Calculated properties

niobium dioxide (NbO2) (space group I41/amd, tetragonal), +3% axial strain in the [001] direction; LDA; mean atomic volume 12 Å³ per atom [experiment: unstrained NbO2 (I41/a): volume = 11.59 Å³/atom (diffraction)]
Ag5CuSn2 (space group Pm, monoclinic), -1% axial strain in the [001] direction; PBEsol; theoretical band gap 0.0 eV
Ga4TeSeS2 (space group P3m1, trigonal); PBE+D3(BJ); mean atomic volume 24 Å³ per atom
antiperovskite Mn3AlN; PBEsol; mean atomic volume 10 Å³ per atom
PtAuIn2Ge2 (space group R-3m, rhombohedral); r2SCAN (remark: doubtful: it includes the strain energy of another functional's geometry); formation energy from the elements -0.2 eV atom⁻¹
Sc2InGaSe6 (space group R3), +2% biaxial strain in the (0001) plane; PBEsol; lattice strain perpendicular to the (0001) planes -2.063 %
HfZrSn2S8 (space group C2/m, monoclinic), -0.5% axial strain in the [010] direction; r2SCAN; d_max from Zr to its first coordination shell 2.621 Å; average transverse strain 0.117 %
body-centered cubic titanium; GFN1-xTB (tight binding) (remark: doubtful: the cell is unstable against strain in DFT); elastic modulus C11 105.5 GPa; elastic modulus C12 147.7 GPa; elastic modulus C44 92.31 GPa
TaAl2 (space group Fm-3m); PBE (remark: without LO-TO splitting); maximum zone-center phonon frequency (no LO-TO splitting) 262 1/cm
platinum ditelluride (PtTe2), 2D sheet; PBEsol; valence band maximum below the vacuum level 4.8 eV
RuCo3Si4 (space group R3, rhombohedral), ε_biax = +2% in the (0001) plane; PBE; mean atomic volume 12 Å³ per atom
PbFe2SnO6 (space group P4/mmm); SevenNet-0 (machine-learned potential); modulus of rigidity (Hill average) 26.96 GPa; modulus of elasticity (Hill average) 75.60 GPa; elastic modulus C11 146.8 GPa; elastic modulus C12 133.5 GPa; elastic modulus C13 103.5 GPa; elastic modulus C33 181.6 GPa
TiMoTe4, 2D sheet; optB88-vdW; workfunction 4.9 eV
InGaAl2S6 (space group R3, rhombohedral); PW91; mh* (harmonic average over directions) 0.647 m_e
In4TeSeS2, sheet; HSE06@PBE; theoretical lowest direct band-gap energy E_dir 2.033 eV
LaSb2AlO6 (space group R3, rhombohedral), at a pressure of 7.5 GPa; PBEsol; mean atomic volume 13 Å³ per atom
CdMnS2 (space group Cm, monoclinic); rSCAN; maximum site-projected spin moment 4.252 Bohr magnetons
Ru4HfTaSi4 (space group P4/mmm, tetragonal); r2SCAN; theoretical band gap 0.0 eV
tungsten disulfide (WS2) (space group P63/mmc, hexagonal), +3% (0001) biaxial strain, out-of-plane dimension fixed; PBE+D3(BJ); ⟨dNN⟩ 2.429 Å; shortest center-to-vertex distance in the S coordination polyhedron 2.429 Å; d_max from S to its first coordination shell 2.429 Å
cubic strontium titanate, ε_biax = +1.6% in the (001) plane; LDA; strain energy per atom 7.114 meV/atom; mean in-plane normal stress in the tension-positive convention 6.303 GPa
germanium selenide (GeSe), 2D sheet, +1% equibiaxial in-plane strain; LDA; strain energy per atom 1.672 meV/atom; average in-plane stress σ2D (+ tensile, − compressive) 0.485 N/m
ordered MoSe1.5Te0.5 (space group P3m1, trigonal), -1.5% axial strain in the [11-20] direction; optB88-vdW (remark: without LO-TO splitting); maximum zone-center phonon frequency (no LO-TO splitting) 328 1/cm
YAlS3 (space group R-3c), at 2.5 GPa; PBEsol; mean atomic volume 18 Å³ per atom
In3P2As (space group Imm2, orthorhombic); PBEsol; K0 63 GPa
In2GaAlO6 (space group P-6m2, hexagonal), ε_biax = -1.5% in the (11-20) plane; SevenNet-l3i5+D3(BJ) (machine-learned potential); strain energy per atom 4.116 meV/atom; mean in-plane normal stress in the tension-positive convention -3.827 GPa
In3GaP3Sb (space group Pmm2, orthorhombic), shear strain of +3.38% between the [001] and [100] directions; HSE06; theoretical band gap 0.6 eV
CdSeMoO6, 2D sheet, -1.5% equibiaxial in-plane strain; HSE06@PBE; theoretical lowest direct band-gap energy E_dir 5.062 eV
Zn3InGaO6 (space group R3m, rhombohedral), ε_biax = +2.4% in the (0001) plane; LDA; average electron effective mass 0.19 m_e [experiment: unstrained Zn3InGaO6 (R-3m): electron mass = 0.2 m_e (Seebeck coefficient against carrier density)]
BaSrZr2O6 (space group R3m); PBE; average electron effective mass 0.56 m_e
platinum diselenide (PtSe2), 2D sheet, +1.2% in-plane uniaxial strain perpendicular to the shortest lattice vector; HSE06; conduction band minimum below the vacuum level 4.2 eV
YMo4N5 (space group P4/mmm, tetragonal); PET-OMAD-S (machine-learned potential); formation energy from the elements -0.2 eV atom⁻¹
CuPt-ordered Ga2AsSb (space group R3m); PBE; formation energy from the elements -0.2 eV atom⁻¹